Calculated properties

formula & symmetry & system & functional & cell volume per atom [Å³ per atom] & lab value \\
\hline
HfSeS & P2/m & - & PET-OMat-S+D3(BJ) (machine-learned potential) & 23.0 & - \\
NiAg2In & I4/mmm & - & r2SCAN & 16.3 & - \\
Ru2CuPtO8 & Immm & -0.5% biaxial strain in the (100) plane & PBEsol & 10.3 & - \\
MoTiSiGe3 & C2 & - & PET-MAD-S 1.6 (machine-learned potential) & 14.8 & - \\
Ga4NP3 & P-4m2 & - & SevenNet-l3i5+D3(BJ) (machine-learned potential) & 17.6 & - \\
LiAu2ZnAl & P3m1 & - & LDA & 16.2 & - \\
chalcopyrite AgInSe2 & I-42d & - & PET-MAD-S 1.6 (machine-learned potential) & 28.0 & volume = 27.00 Å³/atom (diffraction) \\
PdIn & P6/mmm & - & PET-OMat-S (machine-learned potential) & 21.0 & - \\
AlB2-type ScB2 & - & +1.5% [0001] uniaxial strain & r2SCAN & 10.2 & unstrained ScB2 (P6/mmm): volume = 10.08 Å³/atom (diffraction) \\
Ir2CuZn4 & Cmmm & - & r2SCAN & 14.5 & - \\
SiC & C2/m & - & PBEsol & 10.7 & SiC (R3m): volume = 10.33 Å³/atom (diffraction) \\
GdYIr3Ga & R3m & 8 GPa & PBEsol & 16.9 & - \\